Formula & Symmetry & System & Functional & Result & experiment \\
\hline
ordered W$_{0.75}$Mo$_{0.25}$S$_{2}$ & Imm2 & under biaxial strain of -3% in the (010) plane & HSEsol & calculated energy band gap 1.59 eV & W0.75Mo0.25S2 (alloy, P63/mmc): optical gap 1.9 eV (1 layer, reflectance contrast at room temperature) \\
ordered Ba$_{0.25}$Ca$_{0.75}$O & Cmmm & external pressure of 3 GPa & HSE & cell volume per atom 15.3 Å³ per atom & - \\
Mn4RuGe & Cmmm & - & PBEsol+DMFT & calculated energy band gap 0.00 eV & - \\
Y3ScO6 & R3 & +1.6% uniaxial strain along [0001], other dimensions held & DFT-LDA & calculated energy band gap 4.47 eV & - \\